compound; space group; system; method; remark; result; lab value
InGa3NAs3; Pm; +3% biaxial strain in the (010) plane, other dimensions held; DFT-PBEsol; -; lowest optical phonon at the zone centre (negative if imaginary) 57.42 cm⁻¹; -
Zr2S; No. 164; -; DFT-HSE06; -; formation energy -1.25 eV/atom; -
MoB3; R-3m; +1.6% biaxial strain in the (0001) plane; CHGNet 0.3.0 (machine-learned potential); -; volume 9.4 Å³/atom; -
LuInN2; No. 141; -; DFT-r2SCAN; -; "shear modulus (Hill average) 113.9 GPa; Young's modulus (Hill average) 282.8 GPa; elastic constant C11 306.9 GPa; elastic constant C12 98.11 GPa; elastic constant C13 128.9 GPa"; -
ordered Sn0.125Si0.875; No. 156; uniaxially strained by -2.4% along [1-100]; DFT-r2SCAN; -; mean transverse strain 0.533 %; -
ZnTe; No. 181; uniaxially strained by -1.6% along [1-100]; DFT-r2SCAN; -; mean transverse strain 0.423 %; -
gamma-InSe; No. 160; uniaxially strained by -1% along [1-100]; evGW@r2SCAN; -; theoretical smallest direct gap 1.624 eV; unstrained InSe (rhombohedral, R3m): smallest direct gap 1.35 eV
alpha′-Ag3In; -; uniaxially strained by +0.5% along [111]; DFT-r2SCAN; doubtful: the k-mesh, or the interpolation on it, may be too coarse; volume 18.4 Å³/atom; unstrained Ag3In (Pm-3m): volume 17.79 Å³/atom (diffraction)
TiTa2VC3; R3m; -; DFT-PBEsol; -; lowest optical phonon at the zone centre (negative if imaginary) 58.62 cm⁻¹; -
GeS2; No. 36; -; BEEF-vdW; -; volume 21.9 Å³/atom; GeS2 (I-42d): volume 22.88 Å³/atom (diffraction)
PdZnF6; R-3; -; PBEsol+DMFT; doubtful: the result may have an error that comes from the set-up or the analysis; theoretical band gap 2.26 eV; -
ordered GaAs0.5Sb0.5; No. 129; -; rMS-RPBEl; -; formation energy 0.03 eV/atom; -
ordered MgP0.5As1.5; No. 36; -; DFT-HSE06; -; formation energy -0.32 eV/atom; -
ordered Cd0.2Hg0.4Zn0.4S; No. 44; -; DFT (LDA); doubtful: the gap is so narrow that the bands may be inverted; electron effective mass 0.05 m_e; -
ordered Mg0.5Cd0.5SnSb2; No. 82; -; DFT-r2SCAN; -; formation energy -0.15 eV/atom; -
SrSi4O9; No. 5; -; vdW-DF2; -; volume 11.7 Å³/atom; -